DFT results

Calculations on Pb substituting for Bi in TlBiSe2 [R-3m] (1 in 7) with DFT-PBEsol yield a lattice parameter along the a axis of 4.247 angstrom, a unit-cell edge length c of 21.99 angstrom, an avg. dopant–NN distance (6 neighbors) of 3.033 angstrom and a relative change in mean atomic volume of -1.170 %. With DFT-HSE06, we obtain for a 2D slab of Zn2PI (remark: doubtful) an ionization potential of 4.55 eV. Calculations on Al substituting for Ge in a sheet of GeCrTe3 (1 in 6) with DFT-PBE (remark: doubtful: the moment doesn't fit the electron count, so bands are partly filled on this k-mesh) yield a total magnetic moment per cell of 18 μB and a max. atomic spin moment m_s of 3.044 μB. With DFT-PBE, we obtain for the (001) surface of Ta2TiC3 [Immm] (14.1 Å film) a density of states N(E) averaged over approximately E_F ± 0.2 eV of 0.311 states/eV per atom. Calculations on the (010) facet of Ag2GeS3 [No. 36] (10.4 Å film) with DFT-HSE06 yield a theoretical bandgap energy of 2.05 eV. Experiment gives bulk Ag2GeS3 (Cmc21) a band gap of 1.98 eV (optical absorption edge). With rVV10, we obtain for SnCuO2 [No. 8] an electronic density of states at the Fermi level N(E_F) of 0.268 states/eV per atom. Calculations on ordered Ge0.5Si2.5N4 [No. 82] with PBE+D3(BJ) yield a theoretical largest gap near E_F of 3.690 eV and a theoretical HOMO-LUMO gap of 3.690 eV. Calculations on the (100) facet of Al5NP4 [No. 44] (5.6 Å film) with HSE06@PBE yield a theoretical E_g^dir of 1.223 eV. Calculations on CdHgZnTe3 [C2] with PBE0@PBE yield a theoretical bandgap energy of 1.55 eV. With DFT-PBEsol, we obtain for ordered Mg0.6Cd0.2Hg0.2S0.2Se0.8 [No. 6] an electron effective mass of 0.10 m₀. Calculations on In5GaAs2P4 [P1] with PET-OMat-S (machine-learned potential) yield a cell volume per atom of 26.4 Å³/atom. Calculations on the (111) facet of fluorite-type CoSi2 [No. 225] (12.2 Å film) with DFT-PBE yield a density of states N(E) averaged over approximately E_F ± 0.2 eV of 0.507 states/eV per atom. With SevenNet-0 (machine-learned potential), we obtain for In5Al2As5Sb2 [R3m] an elastic constant C44 of 14.95 GPa, a Poisson's ratio (Hill) of 0.335 and an empirically predicted hardness H_V of 2.488 GPa. With DFT-PBEsol, we obtain for CaAl2SnO6 [No. 148] a static ε_r of 9.0. Calculations on a sheet of YOCl with HSE06@PBE yield a theoretical bandgap energy of 6.73 eV. With HSE06@PBE, we obtain for a 2D slab of HfSSe [No. 12] (2 layers) a theoretical bandgap energy of 1.31 eV.